Au2Ga2Se3S (space group Cm) was studied in TASK, where its hole effective mass (harmonic mean over directions) equals 0.518 m_e.
Zr2NbIr (space group Ama2) was studied in r2SCAN+D3(BJ)-ATM, where its electronic density of states near the Fermi level (within about 0.2 eV) equals 0.917 states/eV per atom.
Within PET-OMAD-S (machine-learned potential), ZnAl2O4 spinel (space group Fd-3m) (-1.5% [110] uniaxial strain) is found to have a volume per atom of 9 Å³ per atom. Experiment gives unstrained ZnAl2O4 (Fd-3m) a volume of 9.46 Å³/atom (diffraction).
Fr3Cs3H2Cl4 (space group C2/m) was studied in DFT (PBEsol), where its bulk modulus B equals 12 GPa.
ScRuGa (space group P-62m) was studied in HSE06 hybrid DFT, where its electronic density of states near the Fermi level (within about 0.2 eV) equals 0.338 states/eV per atom.
Within r2SCAN+rVV10, CaCo2BP (space group I4mm) is found to have a ΔE_f of -0.6 eV per atom.
CsPdI3 (space group C2/m) was studied in HSE06 hybrid DFT, where its calculated minimum direct band gap equals 2.219 eV.
YRu2GaSi (space group I4mm) was studied in DFT (PBEsol), where its elastic stiffness c33 equals 183.3 GPa, its elastic stiffness c44 equals 38.02 GPa, its unscreened plasma energy averaged over polarisation directions equals 2.687 eV, its intraband plasma frequency ω_p (E ∥ ab) equals 3.143 eV, its c-axis Drude plasma frequency equals 1.380 eV and its directionally averaged resistivity–mean free path product equals 24.36 10⁻¹⁶ Ω m².
Within DFT (PBEsol), MnSi2 (space group P4/mmm) is found to have a lowest optical-branch frequency at the BZ center (negative for an imaginary mode) of 236.1 cm-1.
Within PET-OMat-S (machine-learned potential), RbMgAgTe2 (space group I-4m2) is found to have an elastic stiffness c44 of 5.22 GPa, a VRH Poisson's ratio of 0.313, a polycrystalline longitudinal sound velocity of 2.506 km/s, a transverse wave speed c_T in a polycrystalline solid of 1.306 km/s and a Debye temperature Θ_D from the average sound velocity of 135.6 K.
TiPd (space group P21/m) was studied in HSE06 hybrid DFT, where its calculated band gap E_g equals 0.0 eV.
Within DFT (PBEsol), LiCuSi4P6 (space group Cm) is found to have a volume per atom of 18 Å³ per atom.